Experiment gives unstrained HfGeO4 (I41/a) a volume of 10.34 Å³/atom (diffraction). We ran MACE-MPA-0 (machine-learned potential) on hafnium germanate (HfGeO4) [No. 65] (ε_biax = -1.6% in the (010) plane) and found that its V/N is 10.9 Å³/atom.

We ran DFT-PBEsol on Li2MnFeO4 [No. 3] ([010] axis strained by +1.5%, remaining dimensions unchanged) and found that its average nearest-neighbor distance is 1.974 Å and its shortest Fe nearest-neighbour distance is 1.913 Å.

When copper indium oxide (CuInO2) [No. 156] is calculated with PW91 (remark: doubtful: it includes the strain energy of another functional's geometry), the formation energy from the elements is -0.84 eV atom⁻¹.

When C15 yttrium dialuminide is calculated with PET-OMAD-S (machine-learned potential), the V/N is 19.8 Å³/atom.